DFT results

* Heusler Co2FeGe (space group Fm-3m), +1.6% [111] uniaxial strain: LDA magnetization M 1.3 μB/atom [experiment: unstrained Co2FeGe (full-Heusler, Fm-3m): saturation moment per atom 1.385 μB]
* Al3In2As4Sb (space group Cm): PBEsol (remark: without LO-TO splitting) highest optical phonon frequency at Γ 345 1/cm
* Co3YB2 (space group P6/mmm), pressure: 5 GPa: r2SCAN average volume per atom 10 Å³/atom [experiment: Co3YB2 (P6/mmm) at ambient pressure: volume 11.18 Å³/atom (diffraction)]
* β-Ti4Bi2O11, +0.5% [010] uniaxial strain: PBEsol (remark: without LO-TO splitting) highest optical phonon frequency at Γ 881 1/cm
* ZrTiAu (space group I4mm): PBEsol E_f -0.4 eV per atom
* La2AsTe (space group R-3m), +1% isotropic strain within the (11-20) plane: PET-OMat-S (machine-learned potential) (remark: without LO-TO splitting) highest optical phonon frequency at Γ 165 1/cm
* ZnPd3 (space group I4/mmm): optB88-vdW theoretical bandgap energy 0.0 eV
* Zr3Ga5 (space group Pmmm): PET-MAD-S 1.6 (machine-learned potential) compression modulus 91 GPa